Computed values

Formula  Space group  Functional  Result  measured
zinc-blende InP  F-43m  GGA-PBEsol  theoretical least direct gap 0.57 eV  band gap = 1.34 eV (zincblende, 300 K, direct)
wurtzite cadmium(II) selenide  -  B3LYP  theoretical band gap 1.57 eV  band gap = 1.8 eV (hexagonal)
L10 FePt  P4/mmm  r²SCAN  magnetic moment 1.80 μB/atom  net moment = 1.7 μB/atom
alpha-ThSi2-type lanthanum disilicide  -  vdW-DF3-opt2  lattice constant a 4.310 Å; lattice constant c 13.865 Å  a = 4.27, c = 13.74 Å (ThSi2 type)